1. Ba5Mn3O12F (P63/m): r2SCAN+U average volume per atom 16.9 Å^3/atom
2. Sb₅(PO₄)₆ (No. 1): DFT (r2SCAN) average volume per atom 14.7 Å^3/atom
3. Cu₃HfSe₄ (No. 215): DFT (r2SCAN) average volume per atom 23.0 Å^3/atom
4. FePt₂O₆ (No. 162): DFT (r2SCAN) average volume per atom 10.7 Å^3/atom
5. C₁₅H₁₆N₂ (No. 2): r2SCAN+rVV10 average volume per atom 8.8 Å^3/atom
6. Ti4CoIn3 (P4/mmm): DFT (r2SCAN) average volume per atom 17.6 Å^3/atom
7. ScHfZr₂P₄ (No. 10): DFT (r2SCAN) average volume per atom 18.4 Å^3/atom
8. TcP₂O₇ (No. 4): DFT (r2SCAN) average volume per atom 13.2 Å^3/atom
9. MnPd3Al2 (P4/mmm): DFT (r2SCAN) average volume per atom 14.5 Å^3/atom
10. Be(BH₄)₂ (No. 15): r2SCAN+rVV10 average volume per atom 7.8 Å^3/atom [expt.: Be(BH4)2 (I41cd): volume 9.59 Å³/atom (diffraction)]
11. Ba₂Mg₁₂Zn₅ (No. 166): DFT (r2SCAN) average volume per atom 23.3 Å^3/atom
12. Ni₁₄GaSb (No. 123): DFT (r2SCAN) average volume per atom 11.2 Å^3/atom
13. Mg4Rh5Ir (P4/mmm): DFT (r2SCAN) average volume per atom 14.6 Å^3/atom
14. LaIr₄B₄ (No. 86): DFT (r2SCAN) average volume per atom 13.1 Å^3/atom [expt.: volume 12.99 Å³/atom (diffraction)]
15. Rb₆MnP₄ (No. 186): r2SCAN+rVV10 average volume per atom 33.7 Å^3/atom
16. Ba2MnPt4Ga3 (P-4m2): DFT (r2SCAN) average volume per atom 21.1 Å^3/atom
17. Mg2PdPt9 (P4/mmm): DFT (r2SCAN) average volume per atom 15.2 Å^3/atom
18. NbPd₄Pt₂ (No. 1): DFT (r2SCAN) average volume per atom 15.4 Å^3/atom
19. L12 ScPd₃ (No. 221): DFT (r2SCAN) average volume per atom 15.7 Å^3/atom [expt.: volume 15.79 Å³/atom (diffraction)]
20. BaAu6Sn4 (P-6): DFT (r2SCAN) average volume per atom 24.1 Å^3/atom
21. Ca₅Pd₆In (No. 71): DFT (r2SCAN) average volume per atom 20.7 Å^3/atom
22. Pd₈GaGe₂ (No. 12): DFT (r2SCAN) average volume per atom 15.1 Å^3/atom
23. Sr₃OsN₃ (No. 176): DFT (r2SCAN) average volume per atom 19.8 Å^3/atom
24. C₆H₃₄B₂₀N₂O₂ (No. 2): r2SCAN+rVV10 average volume per atom 8.7 Å^3/atom